LaMnN2 (space group C2) by r2SCAN meta-GGA -> volume 14.8 Å³ per atom
HfMnP (space group Pnma) by revTPSS -> density 10.53 g/cm³, states at Fermi level 0.33 per eV per atom
CaMn3O4 (space group I-42m) by r2SCAN meta-GGA -> energy of formation -2.18 eV per atom
CuAuGeSe3 (space group Iba2) by r²SCAN+rVV10 -> net moment 0.00 μB per atom
Fe2ScSbS5 (space group P21/m) by HSE06+D3 -> energy of formation -1.02 eV per atom
Al2GeO5 (space group Pnnm) by r²SCAN+U -> volume 11.3 Å³ per atom
ScSi2 (space group Pmma) by the learned potential PET-MAD, at its own relaxed structure and not DFT's -> volume in a learned potential, at its own relaxed structure 18.71 Å³ per atom, formation energy in a learned potential, at its own relaxed structures -0.479 eV per atom, energy above rivals in a learned potential, at its own relaxed structures 104 meV per atom [measured: ScSi2 (P6/mmm): volume = 15.02 Å³/atom (diffraction)]
KBaLaTi2ReO9 (space group P4mm) by r²SCAN+U -> volume 12.4 Å³ per atom
Pb2ZrTiO6 (space group I4mm) by r2SCAN meta-GGA -> density 7.94 g/cm³, energy above competing phases 31 meV/atom, cohesive energy 5.92 eV/atom
PdGaF7 (space group P21/c) by r²SCAN+rVV10 -> energy of formation -2.06 eV per atom
KNaVMoO6 (space group P4/nmm) by r2SCAN meta-GGA -> volume 11.4 Å³ per atom
CuS2 (space group Pa-3) by r²SCAN+rVV10 -> energy of formation -0.21 eV per atom
V2PdAu2 (space group Immm), (013) surface by r2SCAN meta-GGA -> surface energy 1.70 J/m²
VAl3C3 (space group R3m), double counting: fixed, bands: r2scan, kelvin: 600 by r²SCAN+DMFT at 600 K with a fixed double counting -> magnetic ions' share of the states at the poorer edge of the gap by DMFT, taken as 0 if there is no gap or a wide band sets it 0.00 %
Li2HgSnSe4 (space group Pmn21) by r²SCAN+rVV10 -> density 5.20 g/cm³, energy above competing phases -12 meV/atom, cohesive energy 3.07 eV/atom [measured: density = 5.219 g/cm³ (single crystal, calculated from X-ray cell)]
BaAu3GaS4 (space group Pnna) by r2SCAN meta-GGA -> density 6.50 g/cm³, energy above competing phases 45 meV/atom, cohesive energy 3.84 eV/atom